DFT results

W4Se5Te3 (space group Cm, No. 8), biaxial ε∥ = +1.6%, (100) plane
functional: rev-vdW-DF2
theoretical electronic band gap: 0.70 eV

In (space group Fm-3m)
functional: PBE+SOC
theoretical electronic band gap: 0.00 eV
measured: In (phase not stated): band gap = 0 eV (a metal, no gap)

YAuSb2 (space group P4/nmm)
functional: PBE
theoretical electronic band gap: 0.00 eV

Sn2CSi5 (space group Cmm2, No. 35), ε_[010] = -2.25%, uniaxial
functional: PBE0
remark: doubtful: the k-points may have missed a band edge, or a crossing of bands
theoretical electronic band gap: 0.38 eV

SrRuO3 (space group I4/mcm), +1.5% biaxial strain in the (110) plane
functional: AM05
theoretical electronic band gap: 0.00 eV
measured: unstrained SrRuO3 (Pnma): band gap = 0 eV (a metal, no gap)

InHF2 (space group P4/mmm, No. 123), biaxial ε∥ = +3%, (001) plane
functional: PBEsol
theoretical electronic band gap: 0.71 eV

TaPtGe (space group P4/nmm, No. 129)
functional: PBE
theoretical electronic band gap: 0.00 eV

Rb4KNaAu2O2 (space group P4/mmm), -4.5% biaxial strain in the (001) plane
functional: HSE03
remark: doubtful: the step to a band edge, which was taken from another method's bands, may not hold here
theoretical electronic band gap: 0.88 eV

SnGeS4, two-dimensional crystal, uniaxial strain of -2% in the sheet plane, transverse to the shortest primitive vector
functional: MS2
theoretical electronic band gap: 1.23 eV

ZrTa3Nb4N8 (space group P3m1, No. 156)
functional: MS2
theoretical electronic band gap: 0.00 eV

Ba4Ti3O10 (space group Cmce, No. 64), external pressure of 6 GPa
functional: PBE
theoretical electronic band gap: 1.81 eV

alpha-aluminium orthophosphate, biaxial ε∥ = +2%, (0001) plane
functional: HSE06@PBE
theoretical electronic band gap: 7.27 eV
measured: unstrained AlPO4 (phase not stated): optical gap = 8.1 eV